compound; space group; method; remark; result; measured
rutile titanium dioxide; No. 136; GFN1-xTB (tight binding); -; "shear modulus (Hill average) 87.84 GPa; Young's modulus (Hill average) 219.3 GPa; energy relative to the C2/m structure 8.28 meV/atom; Poisson's ratio (Hill average) 0.248"; shear modulus = 108.1 GPa (rutile), Young's modulus = 283 GPa (rutile, ceramic), Poisson's ratio = 0.28 (rutile)
Sr2HfZrO6; No. 25; MACE-MPA-0 (machine-learned potential); -; "shear modulus (Hill average) 59.94 GPa; Young's modulus (Hill average) 157.6 GPa; Poisson's ratio (Hill average) 0.315; longitudinal speed of sound in a polycrystal 5.996 km/s; transverse speed of sound in a polycrystal 3.118 km/s; elastic Debye temperature 425.3 K"; -
MgHg2S3; No. 31; PET-OMAD-S (machine-learned potential); -; "shear modulus (Hill average) 15.34 GPa; Young's modulus (Hill average) 42.23 GPa; Poisson's ratio (Hill average) 0.376; longitudinal speed of sound in a polycrystal 3.607 km/s; transverse speed of sound in a polycrystal 1.607 km/s; elastic Debye temperature 186.4 K"; -
PbGeSSe; P4/mmm; SevenNet-l3i5 (machine-learned potential); -; "shear modulus (Hill average) 30.36 GPa; Young's modulus (Hill average) 77.16 GPa; elastic constant C11 97.61 GPa; elastic constant C12 62.47 GPa; elastic constant C13 11.07 GPa; elastic constant C33 140.7 GPa"; -
TaCo2Sn; Fm-3m; r²SCAN; doubtful: the cell is unstable against strain in DFT; "shear modulus (Hill average) 95.31 GPa; Young's modulus (Hill average) 247.1 GPa; elastic constant C11 300.1 GPa; elastic constant C12 153.0 GPa; elastic constant C44 113.3 GPa; Poisson's ratio (Hill average) 0.296"; -
ErYAgCd; No. 216; PET-OMat-S (machine-learned potential); -; "shear modulus (Hill average) 26.08 GPa; Young's modulus (Hill average) 68.38 GPa; elastic constant C11 84.64 GPa; elastic constant C12 48.19 GPa; elastic constant C44 33.15 GPa; Poisson's ratio (Hill average) 0.311"; -
CdHgSSe; No. 156; PET-OMat-S (machine-learned potential); -; "shear modulus (Hill average) 14.87 GPa; Young's modulus (Hill average) 40.34 GPa; elastic constant C11 66.94 GPa; elastic constant C12 39.58 GPa; elastic constant C13 32.21 GPa; elastic constant C33 79.62 GPa"; -
6R-CaGe2; R-3m; LDA; -; "shear modulus (Hill average) 37.79 GPa; Young's modulus (Hill average) 92.90 GPa; elastic constant C11 112.2 GPa; elastic constant C12 36.13 GPa; elastic constant C13 33.00 GPa; elastic constant C33 89.12 GPa"; -
Ru4Ge3Si; No. 146; PBEsol; -; "shear modulus (Hill average) 93.70 GPa; Young's modulus (Hill average) 243.9 GPa; elastic constant C11 352.1 GPa; elastic constant C12 142.2 GPa; elastic constant C13 119.2 GPa; elastic constant C33 379.2 GPa"; -
Gd2GaAlO6; No. 146; MACE-MPA-0 (machine-learned potential); -; "shear modulus (Hill average) 57.97 GPa; Young's modulus (Hill average) 155.0 GPa; elastic constant C11 259.1 GPa; elastic constant C12 137.8 GPa; elastic constant C13 94.16 GPa; elastic constant C33 257.9 GPa"; -
HfPtS4; P3m1; r²SCAN+D3(BJ); -; "shear modulus (Hill average) 27.26 GPa; Young's modulus (Hill average) 67.98 GPa; elastic constant C11 171.4 GPa; elastic constant C12 42.91 GPa; elastic constant C13 13.82 GPa"; -
CSi7; I-42m; PBEsol; -; "shear modulus (Hill average) 74.35 GPa; Young's modulus (Hill average) 183.2 GPa; elastic constant C11 186.4 GPa; elastic constant C12 77.14 GPa; elastic constant C13 77.73 GPa"; -
Pb2HfTaO6; No. 225; MACE-MPA-0 (machine-learned potential); -; "shear modulus (Hill average) 60.70 GPa; Young's modulus (Hill average) 161.5 GPa; elastic constant C11 276.5 GPa; elastic constant C12 99.04 GPa; elastic constant C44 46.89 GPa; Poisson's ratio (Hill average) 0.330"; -
aluminum antimonide; -; PBE+D3(BJ); -; "shear modulus (Hill average) 30.64 GPa; Young's modulus (Hill average) 77.18 GPa; elastic constant C11 81.84 GPa; elastic constant C12 39.30 GPa; elastic constant C44 39.13 GPa"; shear modulus = 31.9 GPa, Young's modulus = 83 GPa (polycrystal, 298 K), C11 = 87.7 GPa (cubic), C12 = 44.3 GPa (cubic ZnS structure), C44 = 40.8 GPa
CrFeAs2; No. 164; MACE-MPA-0 (machine-learned potential); doubtful: it relaxed to a cell whose proportions differ from the given one's by over 8%; "shear modulus (Hill average) 46.40 GPa; Young's modulus (Hill average) 118.6 GPa; elastic constant C11 113.9 GPa; elastic constant C12 58.25 GPa; elastic constant C13 88.02 GPa; elastic constant C33 133.9 GPa"; -
alpha′-Ag3In; Pm-3m; PET-OMAD-S (machine-learned potential); -; "shear modulus (Hill average) 21.01 GPa; Young's modulus (Hill average) 58.64 GPa; elastic constant C11 108.6 GPa; elastic constant C12 86.50 GPa; elastic constant C44 32.20 GPa; Poisson's ratio (Hill average) 0.396"; Ag3In (alloy, P63/mmc): Young's modulus = 82.3 GPa (303 K, nanoindentation)